Computed values

We ran r2SCAN+rVV10 on Sn(OH)Cl (space group #2) and found that its maximum zone-center phonon frequency without the nonanalytic correction is 3583 1/cm, its position of the strongest Raman peak between 120 and 400 cm⁻¹ is 161 1/cm, its absolute Raman efficiency of the dominant line in the 120–400 cm⁻¹ window is 993.7 10⁻⁹ per cm and steradian, its peak area of the strongest Raman mode in the 120–400 cm⁻¹ region normalized to the area of the entire spectrum is 45 % and its Raman efficiency summed over all non-longitudinal modes between 120 and 400 cm⁻¹ is 1303.5 10⁻⁹ per cm and steradian. We ran rev-vdW-DF2 on RbLiO (space group #62) and found that its maximum zone-center phonon frequency without the nonanalytic correction is 675 1/cm. We ran r2SCAN on scheelite-type ScVO4 (space group #88) and found that its maximum zone-center phonon frequency without the nonanalytic correction is 839 1/cm, its position of the strongest Raman peak between 700 and 1400 cm⁻¹ is 839 1/cm, its absolute Raman efficiency of the dominant line in the 700–1400 cm⁻¹ window is 918.3 10⁻⁹ per cm and steradian, its peak area of the strongest Raman mode in the 700–1400 cm⁻¹ region normalized to the area of the entire spectrum is 31 % and its Raman efficiency summed over all non-longitudinal modes between 700 and 1400 cm⁻¹ is 1131.0 10⁻⁹ per cm and steradian. As measured, it has a highest zone-centre phonon of 826.1 cm⁻¹ (powder, Raman). When Zn(N3)2 (space group #14) is calculated with r2SCAN+rVV10, the maximum zone-center phonon frequency without the nonanalytic correction is 2278 1/cm, the absolute Raman efficiency of the dominant line in the 120–400 cm⁻¹ window is 180.4 10⁻⁹ per cm and steradian, the peak area of the strongest Raman mode in the 120–400 cm⁻¹ region normalized to the area of the entire spectrum is 13 % and the Raman efficiency summed over all non-longitudinal modes between 120 and 400 cm⁻¹ is 528.8 10⁻⁹ per cm and steradian.